| Compound | Symmetry | System | Functional | Computed band gap [eV] | expt. |
|---|---|---|---|---|---|
| α-GeSe | Pnma | two-dimensional crystal, 1-layer | HSE06 hybrid DFT | 1.52 | GeSe (Pnma): band gap = 1.26 eV (nanostructure, 4 layers, diffuse reflectance) |
| zincblende SnSi | - | - | DFT (PBE) | 0.54 | - |
| wurtzite GaP | P6_3mc | (10-10) facet, 16.6 Å thick layer | DFT (PBEsol) | 1.29 | GaP (P63mc): band gap = 2.19 eV (nanostructure, film, 10 K, photoluminescence excitation) |
| θ-Al2O3 | - | (100) facet, 5.8 Å thick layer | DFT-LDA | 4.05 | bulk Al2O3 (θ, C2/m): band gap = 7.4 eV |
| baddeleyite (ZrO2) | - | (001) facet, 5.2 Å thick layer | DFT (PBE) | 3.94 | bulk ZrO2 (P21/c): band gap = 5.5 eV |
| LiAlS2 | P3m1 | (11-20) surface, 9.4 Å film | HSE03 | 3.07 | - |
| Zr2O2STe | P21 | - | DFT (PBE) | 1.52 | - |
| MoWTeS3 | - | two-dimensional crystal | HSE06 hybrid DFT | 0.49 | - |